First-principles data

Ni$_3$Si$_4$ [C2/m, #12], (010)-plane biaxial strain: -1.2% by r²SCAN -> longest center-to-vertex distance in the Ni coordination polyhedron 2.456 Å, strain perpendicular to the (010) plane 1.022 %
ZrCo6Ge6 [P6/mmm] by optB86b-vdW -> electronic density of states near the Fermi level (within about 0.4 eV) 0.717 states/eV per atom
C$_{12}$H$_{14}$N$_4$O$_6$Zn [P$\bar{1}$, #2], at 1 gigapascals by HSE06+D3(BJ) -> atomic volume 9.0 Å³/atom; vs lab value: C12H14N4O6Zn (P-1) at ambient pressure: volume = 10.34 Å³/atom (273 K, diffraction)
B19 PtV, +2.4% [100] uniaxial strain by GGA-PBEsol (remark: doubtful: the average over energy may be far from the value at the Fermi level itself, and can even change the other way) -> electronic density of states near the Fermi level (within about 0.2 eV) 0.999 states/eV per atom
WSnSeS3, sheet, on the lattice of WReSeS3 by r²SCAN -> electronic density of states near the Fermi level (within about 0.2 eV) 0.448 states/eV per atom
AlGaCuPt [F$\bar{4}$3m, #216] by vdW-DF2 (remark: doubtful: it includes the strain energy of another functional's geometry) -> formation energy from the elements -0.20 eV atom⁻¹
FeSmSi [P4/nmm, #129] by GGA-PBEsol -> electronic density of states near the Fermi level (within about 0.2 eV) 3.823 states/eV per atom, degree of spin polarisation around E$_F$ 85.02 %, maximum local spin moment 5.604 Bohr magnetons
hexagonal TaSi$_2$, (0001)-plane biaxial strain: +0.75% by SCAN -> electronic density of states near the Fermi level (within about 0.2 eV) 0.330 states/eV per atom
Cd$_4$BeTe$_5$ [I$\bar{4}$, #82] by v2-sregTM -> electron band mass 0.12 m₀
ErSeBr [Pmmn] by rVV10 (remark: not the ground state) -> atomic volume 30.6 Å³/atom
CoHf$_2$Si$_2$ [C2/m, #12], (001)-plane biaxial strain: +3% by LDA -> electronic density of states near the Fermi level (within about 0.2 eV) 0.689 states/eV per atom
Zn$_2$SbTi$_3$O$_8$ [R$\bar{3}$m, #166], +2% (10$\bar{1}$0) biaxial strain, out-of-plane dimension fixed by r²SCAN -> electronic density of states near the Fermi level (within about 0.4 eV) 0.384 states/eV per atom, energy difference ΔE with respect to the unstrained lattice 9.795 meV atom⁻¹, mean in-plane normal stress in the tension-positive convention 5.957 GPa
In$_2$AuNi$_5$ [I4/mmm, #139], at the lattice parameters of CoNi$_5$In$_2$ by SevenNet-l3i5 (machine-learned potential) -> compression modulus 202 GPa
PtCr [Pmma, #51] by GGA-PBEsol (remark: not the ground state; doubtful) -> formation energy from the elements -0.21 eV atom⁻¹
ScO$_2$ [C2/m, #12], (001)-plane biaxial strain: +2.4% by GGA-PBEsol (remark: doubtful) -> electron band mass 1.70 m₀
Fe6GaIn [P4/mmm] by GGA-PBEsol -> lowest optical phonon frequency at Γ (imaginary shown as negative) 120.2 1/cm